DFT results

KNi$_{2}$Se$_{2}$ in No. 139, at 12 GPa / DFT-PBEsol / resistivity ρ at 300 K: 73.4 μΩ·cm; vs observed: KNi2Se2 (I4/mmm) at ambient pressure: resistivity = 350 μΩ cm (polycrystal, 295 K)